Formula  Space group  lab value  Theory  Result
cubic BN  F4̄3m  formation enthalpy = -266.9 kJ/mol (powder, 298.15 K, fluorine bomb calorimetry)  BLYP  ΔH_f -1.09 eV per atom
NiWO4  P2/c  a = 4.599, b = 5.664 Å (monoclinic wolframite, 300 K, powder XRD, on the paper's own axes)  r2SCAN  length of lattice vector a 4.583 Å; b lattice parameter 5.661 Å; cell length c 4.903 Å; lattice parameter β 89.84 °
orthorhombic CuSe₃Br  Pmna  -  PBE+D3  elastic stiffness constant C33 66.1 GPa; elastic stiffness constant C44 16.0 GPa; elastic stiffness constant C66 11.3 GPa
AlB2-type ScB₂  -  a = 3.148, c = 3.515 Å (298 K)  PBE+D3  length of lattice vector a 3.114 Å; cell length c 3.484 Å
L21 FeCo₂Ge  -  -  revPBE  atomic volume 12.1 Å³/atom
orthorhombic Au₃Tm  Pmmn  a = 5.068, b = 6.03, c = 4.93 Å (diffraction, on the paper's own axes)  revPBE+D3  length of lattice vector a 4.914 Å; b lattice parameter 5.955 Å; cell length c 5.071 Å
zircon-type VYO₄  -  -  r2SCAN  ΔH_f -3.30 eV per atom
thiospinel Cr₂ZnS₄  -  -  r²SCAN+rVV10  spin magnetic moment μ_S on the chromium atom 2.76 Bohr magnetons